DFT results

formula & symmetry & system & method & remark & result & lab value \\
\hline
δ-Pd$_{2}$Al$_{3}$ & - & - & SG4 & without LO-TO splitting & highest phonon wavenumber at q = 0 (without LO–TO splitting) 342 1/cm & - \\
Ga3AlAs2Sb2 & R3m & +2% uniaxial strain along [1-100], other dimensions held & r²SCAN & - & ΔE vs. the undeformed cell 3.568 meV atom⁻¹; uniaxial stress (+ tensile, − compressive) 2.184 GPa & - \\
delafossite CuGaO2 & R-3m & - & HSE & - & mean atomic volume 11.0 Å3/atom & volume 11.32 Å³/atom (diffraction) \\
PdAu$_{4}$Sn & #12 & under biaxial strain of +1.5% in the (010) plane & r²SCAN & - & lattice constant a 9.774 Å; unit-cell parameter b 4.088 Å; c 5.747 Å; crystal density 15.60 g cm⁻³; average nearest-neighbor distance 2.838 Å; minimum first-shell distance around Pd 2.873 Å & - \\